Simulation summary

PET-OMat-S (machine-learned potential) predicts that monoclinic ZrSnS2Se2 (space group C2) (+1.5% [010] uniaxial strain) has an energy relative to the unstrained cell of 0.253 meV/atom and a uniaxial stress, positive in tension of 0.161 GPa. DFT (PBE) predicts that orthorhombic CrSbO4 (space group Cmcm) (remark: not the ground state; doubtful: it includes the strain energy of another functional's geometry) has an energy of formation of -1.2 eV per atom. DFT (PBEsol) gives Mg2Cd3Zn3O8 (space group P3m1) (-2.4% uniaxial strain along [0001]) (remark: doubtful: the gap is so narrow that the bands may be inverted) a mean electron mass of 0.13 electron masses. Experimentally, H2CdO2 (P-3m1) has a = 3.5 Å (hP3) and a density of 4.8 g/cm³ (298 K). r²SCAN+D3(BJ) gives trigonal H2CdO2 (space group P-3m1) a lattice constant a of 3.512 Å, a lattice constant c of 4.565 Å, a density of 4.987 g/cm³, a mean distance to the nearest neighbour of 1.236 Å, a shortest distance from H to its first shell of neighbours of 0.968 Å and a longest distance from H to its first shell of neighbours of 0.968 Å. DFT (PBE) predicts that orthorhombic LaGaO3 (space group Imma) (+0.75% [001] uniaxial strain) (remark: doubtful) has a hole mass (harmonic mean over directions) of 1.545 m_e. PBE+D3+U gives tetragonal SnZnO2 (space group P4mm) (at p = 2 GPa) (remark: doubtful) a hole mass (harmonic mean over directions) of 0.604 m_e. In experiments on unstrained Mg3As2 (Pn-3m), the volume is 22.70 Å³/atom (diffraction). revTPSS predicts that β-Mg3As2 (space group P-3m1) (+1% biaxial strain in the (10-10) plane) has a volume of 22 Å³ per atom. MACE-MPA-0 (machine-learned potential) predicts that TiSiC2 (space group P3m1) has a lowest optical phonon at the zone centre (negative if imaginary) of 71.32 cm⁻¹. DFT (PBE) predicts that TiTaAl2 (space group P4/mmm) has an energy of formation of -0.3 eV per atom. DFT (PBEsol) gives cubic Ga4PN3 (space group P-43m) a computed band gap of 0.0 eV. MACE-MPA-0 (machine-learned potential) predicts that rhombohedral NiAgAl2 (space group R3m) (under biaxial strain of -3% in the (0001) plane) has a volume of 14 Å³ per atom. MACE-MPA-0 (machine-learned potential) gives Ti2SiGe (space group Pmmm) (remark: without LO-TO splitting) a top optical phonon of 344 cm⁻¹. PBE+D3(BJ) gives FeOCl-type TiNBr (under biaxial strain of -1.5% in the (001) plane) a lowest optical phonon at the zone centre (negative if imaginary) of 68.95 cm⁻¹. As measured, unstrained BaSnO3 (Pm-3m) has a density of 7.24 g/cm³. DFT (r2SCAN) gives cubic BaSnO3 (space group Pm-3m) (+0.5% uniaxial strain along [001]) a density of 7.120 g/cm³, a mean distance to the nearest neighbour of 2.239 Å, a shortest distance from O to its first shell of neighbours of 2.065 Å, a longest distance from O to its first shell of neighbours of 2.078 Å and a mean transverse strain of -0.117 %. DFT-LDA gives monoclinic SnWS2Se2 (space group Cm) a density of states within about 0.2 eV of the Fermi level of 0.257 states/eV per atom. In the lab, unstrained InAs (F-43m) shows a volume of 27.79 Å³/atom (diffraction). GFN1-xTB (tight binding) predicts that InAs (under biaxial strain of -1.5% in the (001) plane) has a volume of 28 Å³ per atom. DFT (PBEsol) gives tetragonal Fe3PtNi4 (space group P4/mmm) (+1% [001] uniaxial strain) a density of states within about 0.2 eV of the Fermi level of 0.756 states/eV per atom, a spin polarisation near the Fermi level of -53.84 %, a largest spin moment on one atom of 2.789 μB, an energy relative to the unstrained cell of 0.592 meV/atom and a uniaxial stress, positive in tension of 1.548 GPa. DFT (PBE) gives Eu3FeO (space group Pm-3m) a lattice constant a of 4.940 Å, a density of 7.271 g/cm³, a mean distance to the nearest neighbour of 2.674 Å, a shortest distance from Eu to its first shell of neighbours of 2.470 Å and a longest distance from Eu to its first shell of neighbours of 2.470 Å. DFT (PBE) gives WMoS2Se2 (space group P-6m2) (-1% uniaxial strain along [1-100]) a mean electron mass of 0.65 electron masses. SevenNet-0 (machine-learned potential) predicts that monoclinic FeMnPtNi (space group P2/m) (remark: not the ground state) has a bulk modulus of 187 GPa. DFT (PBEsol) predicts that AgLiO (space group Pmmm) (at 2.5 GPa) has a density of states within about 0.4 eV of the Fermi level of 0.128 states/eV per atom. Experiment gives AlAs (F-43m) a volume of 22.67 Å³/atom (diffraction). MACE-MPA-0 (machine-learned potential) gives wurtzite AlAs a volume of 24 Å³ per atom. MACE-MPA-0 (machine-learned potential) gives trigonal MgZnO2 (space group P3m1) (under biaxial strain of +1.5% in the (0001) plane, other dimensions fixed) (remark: without LO-TO splitting) a top optical phonon of 484 cm⁻¹. DFT (r2SCAN) predicts that trigonal Ba3ZrSn2O9 (space group P-3m1) (remark: doubtful) has a hole mass (harmonic mean over directions) of 1.168 m_e. When unstrained SnSe2 (P-3m1) is measured, a = 3.811, c = 6.137 Å (powder X-ray diffraction). When unstrained SnSe2 (trigonal, P-3m1) is measured, the density is 6.01 g/cm³. PBE+D3(BJ) gives CdI2-type SnSe2 (+2.25% [11-20] uniaxial strain) a lattice constant a of 3.850 Å, a lattice constant c of 5.941 Å, a density of 5.944 g/cm³, a mean distance to the nearest neighbour of 2.722 Å, a shortest distance from Sn to its first shell of neighbours of 2.722 Å and a longest distance from Sn to its first shell of neighbours of 2.751 Å. DFT (PBEsol) predicts that hexagonal Hf2Mo2CN3 (space group P-6m2) (-3% [11-20] uniaxial strain) has a volume of 11 Å³ per atom. DFT (r2SCAN) gives InBNSb (space group P3m1) (+1.2% biaxial strain in the (0001) plane) a density of states within about 0.2 eV of the Fermi level of 0.117 states/eV per atom, an energy relative to the unstrained cell of 3.339 meV/atom and a mean in-plane stress, positive in tension of 2.655 GPa. DFT (PBE) gives rhombohedral Y2ScInN4 (space group R3m) a mean electron mass of 0.37 electron masses. DFT (PBE) predicts that monoclinic Pb4SeSTe2 (space group P2/m) has an elastic Debye temperature of 194.2 K. DFT (PBEsol) gives trigonal YScInN3 (space group P3m1) (under biaxial strain of -0.8% in the (10-10) plane) a lowest optical phonon at the zone centre (negative if imaginary) of 106.2 cm⁻¹, a mean electronic relative permittivity of 9.361 and a long-wavelength refractive index (mean over directions) of 3.060. rev-vdW-DF2 gives trigonal VSi2C2Sn (space group P3m1) a density of states within about 0.4 eV of the Fermi level of 0.520 states/eV per atom, a spin polarisation near the Fermi level of 25.49 % and a largest spin moment on one atom of 1.203 μB. EAM (force field) predicts that orthorhombic Fe2PtNi (space group Pmm2) has a volume of 12 Å³ per atom.